First-principles data

DFT-HSE06 predicts that CaVS<sub>3</sub> [Pnma] has a volume per atom of 19.0 Å3/atom.
rev-vdW-DF2 gives W<sub>2</sub>V<sub>2</sub>STe<sub>7</sub> [P3m1] (under biaxial strain of -1% in the (0001) plane) a volume per atom of 23.9 Å3/atom.
DFT-PBEsol predicts that Ti<sub>3</sub>Ru<sub>2</sub>Cu [I4/mmm] (I4/mmm chemical order, 67% hetero-pairs) has a volume per atom of 14.1 Å3/atom.
DFT-r2SCAN gives Cs<sub>2</sub>RbTaOF<sub>5</sub> [I4mm] a volume per atom of 20.8 Å3/atom.
DFT-PBEsol predicts that PtNi<sub>7</sub> [P-6m2] (under biaxial strain of -2.4% in the (0001) plane) has a volume per atom of 10.8 Å3/atom.
DFT-PBEsol predicts that TiWRu<sub>3</sub>Al<sub>3</sub> [Pmm2] has a volume per atom of 14.3 Å3/atom.
rVV10 predicts that IrC<sub>4</sub>N<sub>2</sub>H<sub>4</sub>Br<sub>2</sub> [Cmmm] has a volume per atom of 12.7 Å3/atom.
SG4 predicts that Zr6AgAu [Pm-3] has a volume per atom of 20.5 Å3/atom.
DFT (LDA) gives TiPt<sub>3</sub>Au<sub>2</sub> [Cmmm] a volume per atom of 15.2 Å3/atom.
SOGGA11 predicts that Au<sub>6</sub>ZnGa [P-6m2] has a volume per atom of 16.9 Å3/atom.
DFT-r2SCAN gives PbHg<sub>2</sub>Te<sub>3</sub> [P-3m1] a volume per atom of 30.2 Å3/atom.
DFT-PBEsol gives BaPbSc<sub>4</sub>O<sub>8</sub> [Pm] a volume per atom of 17.9 Å3/atom.
DFT-r2SCAN predicts that Ti<sub>4</sub>CoAg<sub>8</sub>Al<sub>3</sub> [P4/mmm] (P = 8 GPa) has a volume per atom of 15.5 Å3/atom.
DFT-r2SCAN predicts that Zn<sub>2</sub>Cd<sub>2</sub>SSe<sub>2</sub>Te [Amm2] has a volume per atom of 26.3 Å3/atom.
DFT-PBEsol gives Sc<sub>4</sub>AuAg<sub>2</sub>Al [R-3m] a volume per atom of 19.2 Å3/atom.
DFT-PBEsol predicts that NbBi<sub>6</sub>O<sub>12</sub> [R-3] has a volume per atom of 14.9 Å3/atom.
vdW-DF-cx predicts that Zr4AgC2Bi [P-6m2] has a volume per atom of 17.7 Å3/atom.
r2SCAN+D3(BJ) gives UO2H2 [R-3m] a volume per atom of 14.8 Å3/atom.
SCAN+rVV10 predicts that HSbTe<sub>2</sub> [C2/m] has a volume per atom of 28.4 Å3/atom.
SevenNet-l3i5 (machine-learned potential) predicts that Sr3Mn2O5 [Cmmm] has a volume per atom of 14.9 Å3/atom.
DFT (LDA) gives manganese aluminum (MnAl) [Pm-3m] a volume per atom of 11.8 Å3/atom.
Measurements on C5H10N2O6 (P21) find a volume of 9.01 Å³/atom (80 K, diffraction). HSE06+D3(BJ) gives C<sub>5</sub>H<sub>10</sub>N<sub>2</sub>O<sub>6</sub> [P2<sub>1</sub>] a volume per atom of 9.1 Å3/atom.
optPBE-vdW predicts that BeMgGe<sub>2</sub>As<sub>4</sub> [I-42m] has a volume per atom of 23.1 Å3/atom.
SevenNet-0 (machine-learned potential) predicts that BaY2Se3 [P-3m1] (P3m1 order with 17% unlike pairs) has a volume per atom of 28.3 Å3/atom.
DFT-PBEsol gives Ca<sub>3</sub>RhCu [P2<sub>1</sub>/m] (under biaxial strain of +1.6% in the (100) plane) a volume per atom of 24.0 Å3/atom.
vdW-DF3-opt1 gives ZnMoN<sub>2</sub> [P6<sub>3</sub>mc] a volume per atom of 10.5 Å3/atom.
PET-MAD-S 1.6 (machine-learned potential) gives Pd2AlGe [P21/c] a volume per atom of 15.8 Å3/atom.
DFT-PBEsol predicts that HfNiSi<sub>2</sub> [Pmn2<sub>1</sub>] has a volume per atom of 13.8 Å3/atom.
DFT-PBEsol gives GdNiMg<sub>4</sub>Ge<sub>2</sub> [R-3m] a volume per atom of 21.3 Å3/atom.
DFT-r2SCAN gives Li<sub>4</sub>Ba<sub>2</sub>SrCaP<sub>4</sub> [C2/m] (uniaxial strain ε = +1.5% along [100]) a volume per atom of 23.2 Å3/atom.
DFT-PBEsol predicts that PuAl3 [Pm-3m] has a volume per atom of 18.6 Å3/atom.
As measured, ScBiO3 (C2) has a volume of 13.73 Å³/atom (diffraction). DFT-r2SCAN gives ScBiO3 [P-1] a volume per atom of 14.7 Å3/atom.